DFT results

formula & symmetry & system & theory & remark & result & measured \\
\hline
Rb₄MoS₄ & P4̄3m, no. 215 & - & SevenNet-l3i5 (machine-learned potential) & - & volume 35 Å³/atom & - \\
Zr₃TaGa₂C₂ & P3̄m1, no. 164 & - & r2SCAN meta-GGA & - & density of states within about 0.4 eV of the Fermi level 0.317 states/eV per atom & - \\
YNi₄Si₆ & I4̄2m, no. 121 & on the lattice of YRu4Si6 & HSE12s & - & calculated band gap 0.0 eV & - \\
TlTaF₆ & R3̄, no. 148 & - & GGA-PBEsol & doubtful & mean electron effective mass 3.48 m_e & - \\
KLiCrO₄ & I4̄, no. 82 & - & GGA-PBEsol & - & volume 17 Å³/atom & KLiCrO4 (Pna21): volume 15.01 Å³/atom (diffraction) \\
ScTaC₂ & Pmmn, no. 59 & - & r2SCAN meta-GGA & - & volume 12 Å³/atom & - \\
PdSn₄ & Ccce, no. 68 & - & vdW-DF-C09 & - & calculated band gap 0.0 eV & - \\
Y₂SeO₅ & Aem2, no. 39 & - & r²SCAN+rVV10 & - & hole mass (harmonic mean over directions) 1.960 m_e & - \\
Zn2Sb2O7 & C2/m & -1.2% uniaxial strain along [001] & r2SCAN meta-GGA & doubtful: the cell may not be fully relaxed & mean electron effective mass 0.29 m_e & - \\
Mg₅ZnSe₃Te₃ & P3m1, no. 156 & +1.5% biaxial strain in the (11-20) plane, other dimensions held & GGA-PBEsol & - & calculated smallest direct gap 1.469 eV & - \\
Nb₄W₂Si₃Ge & Cm, no. 8 & - & HSE06 hybrid DFT & doubtful: it includes the strain energy of another functional's geometry & energy relative to the Amm2 order 1.153 meV/atom & - \\
Ti3MoAl2 & P4/mmm & at 2 GPa & HSE06 hybrid DFT & doubtful: the run may have ended in a false, metastable or unconverged electronic or spin state & density of states within about 0.2 eV of the Fermi level 0.333 states/eV per atom & - \\
D03 triiron aluminide & - & - & TM & - & volume 11 Å³/atom & - \\
ZrCoNi₂Al₄ & P4/mmm, no. 123 & - & MS-B86bl & - & density of states within about 0.2 eV of the Fermi level 0.494 states/eV per atom & - \\
CaLa2Nb2O9 & I4/mmm & - & rMS-RPBEl & - & mean electron effective mass 0.43 m_e & - \\
americium dioxide & I4₁/amd, no. 141 & - & HSE06 hybrid DFT & doubtful & calculated band gap 0.4 eV & - \\